First-principles data

* RbK5OTe2 in I4mm: r2SCAN+D3(BJ)-ATM formation energy from the elements -1.23 eV/atom
* TiHfGe in I4/mmm: SevenNet-l3i5 (machine-learned potential) formation energy from the elements -0.70 eV/atom
* Sn2Ge3Se2Te3 in R3m: TM (remark: doubtful: it includes the strain energy of another functional's geometry) formation energy from the elements -0.19 eV/atom
* BiAg3S4 in I-42m: BEEF-vdW formation energy from the elements -0.08 eV/atom
* ScPdSi in P-6m2: r2SCAN+rVV10 formation energy from the elements -0.99 eV/atom
* HfTaN in Pmn21: r2SCAN+SOC formation energy from the elements -1.22 eV/atom
* Zr2TiC in P-6m2: DFT-HSE06 formation energy from the elements -0.50 eV/atom
* TaInTe4 in P2/c: AM05 formation energy from the elements -0.13 eV/atom
* AlIn3AsSb3 in P3m1: DFT-HSE06 formation energy from the elements -0.24 eV/atom
* CaYZn2Ga4 in Amm2: DFT-r2SCAN formation energy from the elements -0.46 eV/atom
* NbK3S4 in I-43m: AM05 (remark: doubtful: it includes the strain energy of another functional's geometry) formation energy from the elements -1.14 eV/atom
* Ag3Ta in P-6m2: MACE-MPA-0 (machine-learned potential) formation energy from the elements 0.17 eV/atom
* InCs2P in Amm2: SCAN+rVV10 formation energy from the elements -0.40 eV/atom
* TlNa2PSe4 in I-42m: DFT-r2SCAN formation energy from the elements -0.72 eV/atom
* Ca3Mg3Ag5Au in Cm: DFT-HSE06 formation energy from the elements -0.30 eV/atom
* Ga3AlSbAs3 in P3m1: SCAN+rVV10 formation energy from the elements -0.32 eV/atom
* platinum ditelluride in I4/mmm: MACE-MPA-0 (machine-learned potential) (remark: doubtful: it includes the strain energy of another functional's geometry) formation energy from the elements 0.10 eV/atom [observed: PtTe2 (P-3m1): formation enthalpy -14 kcal/mol, or -0.202 eV/atom (298 K)]
* AlTaZr in Imma: PET-OMAD-S (machine-learned potential) formation energy from the elements -0.25 eV/atom
* CsLi2Cl3 in Immm: r2SCAN+SOC formation energy from the elements -2.14 eV/atom
* Pd3Pt in R-3m: PET-OMat-S (machine-learned potential) formation energy from the elements -0.02 eV/atom
* BiLiRb2 in Cmcm: DFT (LDA) formation energy from the elements -0.47 eV/atom
* Ni3Ba2S5 in Cmmm: DFT-r2SCAN formation energy from the elements -1.06 eV/atom
* cadmium metastannate in C2/m: r2SCAN+rVV10 formation energy from the elements -1.61 eV/atom
* TaRh2Al in P4/mmm: PET-MAD-S 1.6 (machine-learned potential) formation energy from the elements -0.82 eV/atom
* CaMgSe2 in P4/mmm: DFT-r2SCAN formation energy from the elements -1.82 eV/atom
* SnSiO4 in P222_1: DFT-PBEsol formation energy from the elements -2.09 eV/atom
* Ti2ZrO6 in Cm: RPA@r2SCAN formation energy from the elements -3.31 eV/atom
* MoSTe in C2/m: rVV10 formation energy from the elements -0.37 eV/atom
* AlLiSe2O8 in C2/m: DFT-r2SCAN formation energy from the elements -1.45 eV/atom
* MgCd2HgTe4 in Pm: DFT-r2SCAN formation energy from the elements -0.59 eV/atom
* NiHf in P4/nmm: r2SCAN+rVV10 formation energy from the elements -0.25 eV/atom [observed: NiHf (Cmcm): formation enthalpy -96.6 kJ/mol, or -0.5006 eV/atom (298 K, direct synthesis calorimetry)]
* Ga2ZnLa in R-3m: DFT-HSE06 formation energy from the elements -0.56 eV/atom